DFT results

compound	space group	system	expt.	functional	remark	result
GeSi5	Imm2	+3% strain along [001], no Poisson relaxation	-	DFT (r2SCAN)	-	energy relative to the unstrained structure 9.110 meV/atom; uniaxial stress (+ tensile, − compressive) 4.741 GPa
Fr2ZnF4	I4/mmm	-	-	hybrid DFT (HSE06)	-	elastic modulus C33 29.83 GPa; elastic modulus C44 8.66 GPa; ν_H 0.285; polycrystalline longitudinal elastic wave velocity v_l 2.485 km/s; transverse sound velocity v_t of the polycrystalline aggregate 1.363 km/s; Debye temperature from elastic constants 165.3 K
ZrTiPt2Si2	P-4m2	(100) in-plane biaxial strain of -1.6%	-	B1WC	-	computed band-gap energy 1.83 eV
LuNiF6	R-3	on the lattice of LuRhF6	-	DFT (r2SCAN)	doubtful	lowest zone-centre optic mode frequency (negative when imaginary) 108.2 cm-1
Ca2Pd3Si	R-3m	+1% biaxial strain in the (11-20) plane	-	DFT (r2SCAN)	-	DOS within ~0.2 eV of E_F 0.280 states/eV per atom; energy relative to the unstrained structure 2.338 meV/atom; mean in-plane stress σ_∥ (positive = tensile) 1.954 GPa
KInMoWO8	P3m1	-	-	DFT (PBEsol)	-	effective mass of electrons 2.70 m_e
As4Se3	R-3m	-	-	vdW-DF3-opt1	-	E_f -0.09 eV atom⁻¹
SrRuP	P4/nmm	(001) in-plane biaxial strain of -1.6%	-	hybrid DFT (HSE06)	-	DOS within ~0.2 eV of E_F 0.434 states/eV per atom; energy relative to the unstrained structure 8.011 meV/atom; mean in-plane stress σ_∥ (positive = tensile) -3.187 GPa
Ga2Al2N3As	P3m1	-	-	hybrid DFT (HSE06)	without LO-TO splitting	highest phonon wavenumber at q = 0 (without LO–TO splitting) 717 cm-1
Hf3N2O3	Cmcm	with the lattice vectors of Ti3N2O3	-	DFT (r2SCAN)	-	average nearest-neighbor distance 1.949 Å; average of the 6 shortest interatomic distances from the Hf site 2.012 Å
alpha-rhombohedral B	-	(0001) in-plane biaxial strain of +2.4%	-	DFT (PBEsol)	without LO-TO splitting	highest phonon wavenumber at q = 0 (without LO–TO splitting) 1151 cm-1
RbYS2	P63/mmc	(10-10) in-plane biaxial strain of +1.5%	unstrained RbYS2 (R-3m): volume 26.95 Å³/atom (302 K, diffraction)	DFT (r2SCAN)	-	volume 28.0 A^3/atom